## Ag2CuSbS4 [I-42m]
Boltzmann equation in r2SCAN results
remark: without scattering by electrons
ratio of the largest to the smallest principal lattice thermal conductivity at 300 K calculated with r2SCAN: 1.54
lowest directional κL at 300 K (r2SCAN): 0.67 W/mK
BTE-calculated mean phonon thermal conductivity κph at 300 K using the r²SCAN functional: 0.92 W/mK

## AgGd2KS4 [Cmcm]
Boltzmann equation in r2SCAN results
remark: without scattering by spins
ratio of the largest to the smallest principal lattice thermal conductivity at 300 K calculated with r2SCAN: 1.72
lowest directional κL at 300 K (r2SCAN): 1.47 W/mK
BTE-calculated mean phonon thermal conductivity κph at 300 K using the r²SCAN functional: 1.84 W/mK

## MgZn4S5 [P3m1]
Boltzmann equation in r2SCAN results
ratio of the largest to the smallest principal lattice thermal conductivity at 300 K calculated with r2SCAN: 1.76
lowest directional κL at 300 K (r2SCAN): 13.04 W/mK
mode-averaged phonon linewidth normalized by frequency at 300 K with the r2SCAN meta-GGA: 1.7 %
BTE-calculated mean phonon thermal conductivity κph at 300 K using the r²SCAN functional: 19.60 W/mK

## Cu3InTe4 [P-4m2]
Boltzmann equation in r2SCAN results
remark: without scattering by electrons; metallic, and in good metals electrons carry most of the heat; the lattice part leaves out scattering by electrons, so may be too high
ratio of the largest to the smallest principal lattice thermal conductivity at 300 K calculated with r2SCAN: 1.49
lowest directional κL at 300 K (r2SCAN): 5.25 W/mK
BTE-calculated mean phonon thermal conductivity κph at 300 K using the r²SCAN functional: 6.97 W/mK

## Cu2HgGeTe2S2 [C2]
Boltzmann equation in r2SCAN results
remark: without scattering by electrons
ratio of the largest to the smallest principal lattice thermal conductivity at 300 K calculated with r2SCAN: 1.33
lowest directional κL at 300 K (r2SCAN): 1.31 W/mK
BTE-calculated mean phonon thermal conductivity κph at 300 K using the r²SCAN functional: 1.52 W/mK

## Tm5Pt2Te2 [Cmce]
Boltzmann equation in r2SCAN results
remark: without scattering by electrons; metallic, and in good metals electrons carry most of the heat; the lattice part leaves out scattering by electrons, so may be too high
ratio of the largest to the smallest principal lattice thermal conductivity at 300 K calculated with r2SCAN: 1.12
lowest directional κL at 300 K (r2SCAN): 1.02 W/mK
BTE-calculated mean phonon thermal conductivity κph at 300 K using the r²SCAN functional: 1.09 W/mK

## FeO3Rb3 [C2/m]
Boltzmann equation in r2SCAN results
remark: without scattering by spins
ratio of the largest to the smallest principal lattice thermal conductivity at 300 K calculated with r2SCAN: 1.6
lowest directional κL at 300 K (r2SCAN): 0.72 W/mK
BTE-calculated mean phonon thermal conductivity κph at 300 K using the r²SCAN functional: 0.93 W/mK

## AsGe2Hg2P3 [C2]
Boltzmann equation in r2SCAN results
remark: without scattering by electrons
ratio of the largest to the smallest principal lattice thermal conductivity at 300 K calculated with r2SCAN: 1.13
lowest directional κL at 300 K (r2SCAN): 1.77 W/mK
BTE-calculated mean phonon thermal conductivity κph at 300 K using the r²SCAN functional: 1.88 W/mK

## Al7N8Y [Cm]
Boltzmann equation in r2SCAN results
ratio of the largest to the smallest principal lattice thermal conductivity at 300 K calculated with r2SCAN: 1.1
lowest directional κL at 300 K (r2SCAN): 39.17 W/mK
mode-averaged phonon linewidth normalized by frequency at 300 K with the r2SCAN meta-GGA: 0.4 %
BTE-calculated mean phonon thermal conductivity κph at 300 K using the r²SCAN functional: 41.05 W/mK

## MnO3Rb3 [P21/c]
Boltzmann equation in r2SCAN results
remark: without scattering by spins
ratio of the largest to the smallest principal lattice thermal conductivity at 300 K calculated with r2SCAN: 1.57
lowest directional κL at 300 K (r2SCAN): 0.84 W/mK
BTE-calculated mean phonon thermal conductivity κph at 300 K using the r²SCAN functional: 1.03 W/mK

## VO2(B) [C2/m]
Boltzmann equation in r2SCAN results
remark: without scattering by electrons or spins
ratio of the largest to the smallest principal lattice thermal conductivity at 300 K calculated with r2SCAN: 1.35
lowest directional κL at 300 K (r2SCAN): 7.29 W/mK
BTE-calculated mean phonon thermal conductivity κph at 300 K using the r²SCAN functional: 8.26 W/mK
experiment: VO2 (P21/c): thermal conductivity = 3.5 W/(m K) (polycrystal, 99% dense, 295 K, laser flash)

## EuGe4In2Ir4 [I-42m]
Boltzmann equation in r2SCAN results
remark: without scattering by electrons or spins
ratio of the largest to the smallest principal lattice thermal conductivity at 300 K calculated with r2SCAN: 1.04
lowest directional κL at 300 K (r2SCAN): 3.47 W/mK
BTE-calculated mean phonon thermal conductivity κph at 300 K using the r²SCAN functional: 3.51 W/mK

## CaAgAs [P-62m]
Boltzmann equation in r2SCAN results
remark: without scattering by electrons
ratio of the largest to the smallest principal lattice thermal conductivity at 300 K calculated with r2SCAN: 1.54
lowest directional κL at 300 K (r2SCAN): 1.49 W/mK
BTE-calculated mean phonon thermal conductivity κph at 300 K using the r²SCAN functional: 1.76 W/mK

## FeLiMnO4 [Imma]
Boltzmann equation in r2SCAN results
remark: without scattering by spins
ratio of the largest to the smallest principal lattice thermal conductivity at 300 K calculated with r2SCAN: 1.28
lowest directional κL at 300 K (r2SCAN): 13.29 W/mK
BTE-calculated mean phonon thermal conductivity κph at 300 K using the r²SCAN functional: 14.81 W/mK

## Be2GePbSb4 [I-4]
Boltzmann equation in r2SCAN results
remark: without scattering by electrons; metallic, and in good metals electrons carry most of the heat; the lattice part leaves out scattering by electrons, so may be too high
ratio of the largest to the smallest principal lattice thermal conductivity at 300 K calculated with r2SCAN: 1.32
lowest directional κL at 300 K (r2SCAN): 10.94 W/mK
BTE-calculated mean phonon thermal conductivity κph at 300 K using the r²SCAN functional: 13.26 W/mK

## CsGdS4 [P4/nbm]
Boltzmann equation in r2SCAN results
remark: without scattering by spins
ratio of the largest to the smallest principal lattice thermal conductivity at 300 K calculated with r2SCAN: 2.24
lowest directional κL at 300 K (r2SCAN): 1.40 W/mK
BTE-calculated mean phonon thermal conductivity κph at 300 K using the r²SCAN functional: 2.56 W/mK

## AlInN2Ti4 [Pmma]
Boltzmann equation in r2SCAN results
remark: without scattering by electrons; metallic, and in good metals electrons carry most of the heat; the lattice part leaves out scattering by electrons, so may be too high
ratio of the largest to the smallest principal lattice thermal conductivity at 300 K calculated with r2SCAN: 2.47
lowest directional κL at 300 K (r2SCAN): 7.44 W/mK
BTE-calculated mean phonon thermal conductivity κph at 300 K using the r²SCAN functional: 11.77 W/mK

## CrCuHfSe4 [Imma]
Boltzmann equation in r2SCAN results
remark: without scattering by spins
ratio of the largest to the smallest principal lattice thermal conductivity at 300 K calculated with r2SCAN: 1.31
lowest directional κL at 300 K (r2SCAN): 3.60 W/mK
BTE-calculated mean phonon thermal conductivity κph at 300 K using the r²SCAN functional: 4.26 W/mK

## Al4GdNd3O12 [Pm]
Boltzmann equation in r2SCAN results
remark: without scattering by spins
ratio of the largest to the smallest principal lattice thermal conductivity at 300 K calculated with r2SCAN: 1.3
lowest directional κL at 300 K (r2SCAN): 5.69 W/mK
BTE-calculated mean phonon thermal conductivity κph at 300 K using the r²SCAN functional: 6.76 W/mK